ordered Cd0.5Zn0.5S in P-4m2, biaxial ε∥ = -0.5%, (110) plane | PBE | strain energy per atom 0.309 meV/atom | average in-plane stress (tensile positive) -0.333 GPa
TiZr2HfN4 in Pmm2, -1.5% uniaxial deformation along [100] | PET-MAD-S 1.6 (machine-learned potential) | V/N 11.4 A^3/atom
hcp aluminum, biaxial ε∥ = -2.4%, (0001) plane | SCAN | lowest optical-branch frequency at the BZ center (negative for an imaginary mode) 135.6 1/cm
rock-salt hafnium nitride | BLYP | E_f -1.65 eV atom⁻¹; vs experiment: formation enthalpy = -373.6 kJ/mol (298.15 K)
Al5ScN6 in R3, biaxial ε∥ = +2%, (11-20) plane | PET-OMAD-S (machine-learned potential) | strain energy per atom 8.072 meV/atom | average in-plane stress (tensile positive) 5.894 GPa
GaAl3O6 in Cm, +2% biaxial strain in the (100) plane | GLLB-SC | calculated minimum direct band gap 6.468 eV; vs experiment: GaAl3O6 (alloy, R-3c): band gap = 7.88 eV (film, XPS energy-loss onset)
InKTe2 in I4/mcm | PBE | a-axis length 8.823 Å | length of lattice vector c 7.449 Å | density 4.686 g/cm3 | ⟨dNN⟩ 3.077 Å | smallest first-neighbour distance of potassium 3.724 Å | distance from K to its farthest first-shell neighbor 3.755 Å; vs experiment: a = 8.598, c = 7.312 Å (296 K, diffraction)
Bi2LaCsO7 in P4/mmm, in the unit cell of CsLaNb2O7 | r2SCAN+rVV10 (remark: doubtful) | density of states within about 0.4 eV of the Fermi energy 0.047 states/eV per atom
TiHfSr2O6 in Pmm2, biaxial ε∥ = +1.5%, (010) plane | PBEsol | V/N 13.2 A^3/atom
MgGeSi2As4 in I-4 | LDA | density of states within about 0.2 eV of the Fermi energy 0.239 states/eV per atom
PdTa2S6, two-dimensional structure, biaxially strained in plane by +1.6% | PBE | work function Φ 5.51 eV
rutile titanium dioxide in P4_2/mnm | rSCAN | E_f -3.38 eV atom⁻¹; vs experiment: formation enthalpy = -225.7 kcal/mol (rutile)